DFT results

We ran GGA-PBEsol on a neutral Ti vacancy in Cr2TiHf2N5 (R-3m) (40-atom cell) (remark: doubtful) and found that its net spin moment of the cell is 19.78 μB.
When Al-site Cu (Cu_{Al}) (6-fold site) in sillimanite (Al2SiO5) (1 of 8 replaced) is calculated with GW (G0W0 from r2SCAN) (remark: doubtful), the calculated widest gap near the Fermi level is 3.388 eV. Experiment gives undoped Al2SiO5 (Pnma) a band gap of 9.1 eV (single crystal, XPS valence edge plus core-level electron energy loss onset).
When the chromium nitride CrN2 (P-6m2) is calculated with TM, the calculated smallest direct gap is 0.837 eV.
When Ti-site Bi (Bi_{Ti}) in TiSe2O6 (R3) (1 of 4 replaced) is calculated with optB86b-vdW (remark: doubtful: it includes the strain energy of another functional's geometry), the substitution energy is 6.22 eV.
We ran TASK on the (11-20) face of rubidium scandium telluride RbScTe2 (R-3m) (t_film = 10.6 Å) and found that its electron affinity is 2.41 eV.
When Fe-site Ru (Ru_{Fe}) in Ta-Fe-Rh compound TaFe4Rh (F-43m) (1 of 16 replaced) is calculated with r2SCAN meta-GGA (remark: doubtful: it includes the strain energy of another functional's geometry), the substitution energy is 0.20 eV.
We ran GGA-PBEsol on Ga4SeSTe4 (Cm) and found that its volume is 28.4 Å³ per atom.
We ran GGA-PBEsol on the zinc selenide ZnSe (R3m) and found that its volume is 22.4 Å³ per atom. In experiments on ZnSe (F-43m), the volume is 22.55 Å³/atom (diffraction).
When the cesium bismuth fluoride Cs2BiF6 (Fm-3m) is calculated with r2SCAN meta-GGA, the formation energy is -2.60 eV per atom.
We ran DFT-LDA on Rh substituting for Pt in Zr2SnPtS8 (P-3m1) (1 in 4) (remark: doubtful: it includes the strain energy of another functional's geometry) and found that its substitution energy is 0.24 eV.
We ran GGA-PBEsol on Mg substituting for V in VNbO4 (Pbcn) (1 in 8) and found that its substitution energy is -1.07 eV.
When Cl-site Se (Se_{Cl}) (site 1 of 6) in potassium technetium chloride KTcCl3 (Cc) (1 of 24 replaced) is calculated with DD-RSH-CAM (remark: doubtful), the calculated widest gap near the Fermi level is 3.434 eV.